| crystal | symmetry | case | experimental value | functional | remark | result |
|---|---|---|---|---|---|---|
| Be2C | Fm-3m | - | Young's modulus = 314.4 GPa (CaF2 type), Poisson's ratio = 0.1 | vdW-DF-cx | - | isotropic shear modulus 231 GPa; isotropic Young's modulus 499 GPa; isotropic Poisson's ratio 0.0792; elastic constant C11 567 GPa; elastic constant C12 12.7 GPa; elastic constant C13 12.7 GPa |
| BaNiF4 | Cmc21 | - | ordered moment = 1.96 μB (orthorhombic, for Ni, 4.2 K) | GGA-PBEsol | - | spin moment of Ni 1.54 μB |
| CsCl-type IrLu | - | - | a = 3.33 Å (CsCl type) | OFR2 | - | lattice constant a 3.319 Å |
| AuHf2 | I4/mmm | - | - | PET-MAD (a learned potential that was trained on r2SCAN), at its own relaxed structure and not DFT's | - | formation energy -0.4 eV/atom |
| γ-CsPbI3 | Pnma | on the r2SCAN+rVV10 structure | - | HISS | - | calculated least direct gap 2.46 eV |
| Pt3Co | Pm-3m | - | saturation moment per atom = 0.61 μB | LDA | - | net magnetic moment 0.6 μB/atom |
| D03 GaFe3 | Fm-3m | - | ordered moment = 2.5 μB (for Fe) | optB86b-vdW | - | spin moment of Fe 2.42 μB |
| cubic Laves phase Rh2Ho | - | - | a = 7.426 Å (C15 Cu2Mg type) | vdW-DF-cx | - | lattice constant a 7.423 Å |
| NbSbO4 | Pna21 | - | refractive index = 2.44 (stibiocolumbite, at 589 nm, middle principal value) | r2SCAN0 | of the electrons alone, at long wavelengths | refractive index 2.22; birefringence 0.0393 |
| rock-salt NbC | - | - | a = 4.461 Å (γ, fcc (rock-salt)) | MS2 | - | lattice constant a 4.467 Å |
| LaAgSb2 | P4/nmm | - | a = 4.39, c = 10.84 Å (tetragonal high-temperature phase) | MS2 | - | lattice constant a 4.390 Å; lattice constant c 10.743 Å |
| HgF | I4/mmm | - | volume = 18.25 Å³/atom (diffraction) | OFR2 | - | volume 18 Å³/atom |